Computed values

Crystal & Space group & Theory & Calculated E$_g$ [eV] & measured \\
\hline
AlLuO$_3$ & Pnma & an optimally tuned hybrid with spin-orbit coupling & 8.9 & - \\
YSb3Te6 & R3m & HSE06 & 0.7 & - \\
InLi$_3$ & Fm$\bar{3}$m & r2SCAN+rVV10 & 0.0 & - \\
ilmenite SnZnO$_3$ & - & an optimally tuned hybrid with spin-orbit coupling & 4.0 & band gap = 3.7 eV (powder, optical absorption) \\
SnTi$_9$O$_{20}$ & C2/m & HSE06 & 3.5 & - \\
Ir2Pd & Immm & r2SCAN & 0.0 & - \\
Sn$_3$Ti$_2$O$_{10}$ & Cmm2 & HSE06 & 3.6 & - \\
1T-SnSe2 & P-3m1 & HSE06 & 1.0 & band gap = 0.97 eV (CdI2 type, single crystal, 300 K, indirect, forbidden transitions, optical absorption edge) \\
CaAs$_2$O$_6$ & P$\bar{3}$1m & HSE06 & 5.8 & - \\
CdSiF6 & R-3 & r2SCAN & 5.9 & - \\
Sr$_{16}$MgGe$_{14}$ReO$_{48}$ & Fm$\bar{3}$m & r2SCANh & 1.2 & - \\
InPd$_3$Zr$_8$ & P4/mmm & r2SCAN & 0.0 & - \\